{"compound": "beta-oxygen (O)", "method": "DFT-LDA", "largest on-site spin moment [μB]": 0.625}
{"compound": "CsRbCdNiF6", "space_group": "F-43m", "system": "FM spin arrangement", "method": "AM05", "largest on-site spin moment [μB]": 1.652}
{"compound": "BaVO3", "space_group": "Pm-3m", "system": "-1.5% uniaxial strain along [111]", "method": "LAK", "remark": "doubtful", "largest on-site spin moment [μB]": 1.061}
{"compound": "NaLi2MoO4", "space_group": "I-42m", "method": "HSE06 hybrid DFT", "largest on-site spin moment [μB]": 0.753}
{"compound": "La2NiAlO6", "space_group": "R-3", "system": "spins alternating (10-11) planes", "method": "HISS", "largest on-site spin moment [μB]": 0.917}
{"compound": "VAu4", "space_group": "C2/m", "system": "+2.4% shear strain between [010] and [100]", "method": "DFT (PBEsol)", "remark": "doubtful: the result may have an error that comes from the set-up or the analysis", "largest on-site spin moment [μB]": 2.012, "experiment": "unstrained VAu4 (I4/m): ordered moment = 1 μB (for V, pulsed-field magnetization)"}
{"compound": "Rb2FeF5", "space_group": "P4/mmm", "system": "+3% uniaxial strain along [001]", "method": "HSE06 hybrid DFT", "largest on-site spin moment [μB]": 4.318, "strain-induced change in total energy [meV atom⁻¹]": 4.268, "σ (uniaxial, tension positive) [GPa]": 2.360, "experiment": "unstrained Rb2FeF5 (Pnma): ordered moment = 3.4 μB (for Fe, extrapolated to low temperature, non-collinear, neutron diffraction)"}
{"compound": "CdMnS2", "space_group": "Cm", "system": "-0.5% (100) biaxial strain", "method": "DFT (PBEsol)", "largest on-site spin moment [μB]": 4.081, "strain-induced change in total energy [meV atom⁻¹]": 0.364, "average of the two in-plane principal stresses (tension taken as positive) [GPa]": -0.468}
{"compound": "C30H15IN9", "space_group": "P1", "system": "at 1 GPa", "method": "DFT-LDA", "largest on-site spin moment [μB]": 0.000}
{"compound": "Sr2NiF6", "space_group": "P-3m1", "method": "DFT (PBEsol)", "largest on-site spin moment [μB]": 1.658}
{"compound": "KTlMnSnI6", "space_group": "R3", "system": "cell parameters taken from TlAgMnSnI6", "method": "DFT (PBEsol)", "largest on-site spin moment [μB]": 4.126}
{"compound": "Cs2ReF6", "space_group": "P-3m1", "method": "rSCAN", "largest on-site spin moment [μB]": 1.537}
{"compound": "FeTaNbO6", "space_group": "Cm", "system": "spin-parallel state", "method": "r2SCAN meta-GGA", "largest on-site spin moment [μB]": 3.644}
{"compound": "C18H19F2FeN6O3S2", "space_group": "Cc", "method": "PBEsol+SOC", "largest on-site spin moment [μB]": 0.869, "largest magnitude of the atomic orbital moment μ_L [μB]": 0.113}
{"compound": "Mg2ZrMnN4", "space_group": "P2/m", "system": "cell parameters taken from Mg2ZrTiN4", "method": "MS-PBEl", "largest on-site spin moment [μB]": 2.889}
{"compound": "HfZrMoTiO8", "space_group": "P222", "system": "uniaxial [010] strain of -0.8%", "method": "vdW-DF-cx", "largest on-site spin moment [μB]": 1.476}
{"compound": "RbCrTeO6", "space_group": "P312", "method": "DFT-LDA", "largest on-site spin moment [μB]": 0.919}
{"compound": "NiB2O4", "space_group": "C2/c", "system": "spins up-down-up-down", "method": "SOGGA", "largest on-site spin moment [μB]": 1.584, "energy relative to the FM-initialized state [meV per Ni atom]": -0.337}
{"compound": "Sr3MnO", "space_group": "Pm-3m", "method": "vdW-DF2", "largest on-site spin moment [μB]": 3.900, "polycrystalline Poisson's ratio ν (Hill average)": 0.261, "longitudinal sound speed in the polycrystalline material [km/s]": 4.001, "transverse sound velocity v_t of the polycrystalline aggregate [km/s]": 2.276, "Debye temperature Θ_D from the average sound velocity [K]": 244.1}
{"compound": "perovskite-type NdRh3B", "method": "WC", "largest on-site spin moment [μB]": 2.929}
{"compound": "CrNiSi", "space_group": "Pnma", "system": "↑↑↓↓ spin order", "method": "DFT (PBEsol)", "largest on-site spin moment [μB]": 1.214, "ΔE relative to the FM-initialised state [meV per Cr atom]": 50.43, "electronic DOS in a window of about ±0.4 eV centered on the Fermi energy [states/eV per atom]": 1.006}
{"compound": "nickelous oxide", "space_group": "R-3m", "system": "uniaxial [1-100] strain of +1.5%", "method": "DFT (PBEsol)", "largest on-site spin moment [μB]": 1.291, "strain-induced change in total energy [meV atom⁻¹]": 1.023, "σ (uniaxial, tension positive) [GPa]": 2.592, "experiment": "unstrained NiO (rhombohedral, R-3m): ordered moment = 2 μB (for Ni, neutron diffraction)"}
{"compound": "AgSnZnMnSe4", "space_group": "C2", "system": "UUD spin structure", "method": "HSE06 hybrid DFT", "largest on-site spin moment [μB]": 4.247}
{"compound": "Ag2MoBr6", "space_group": "R-3", "method": "PBEsol+SOC", "largest on-site spin moment [μB]": 1.816, "largest magnitude of the atomic orbital moment μ_L [μB]": 0.063}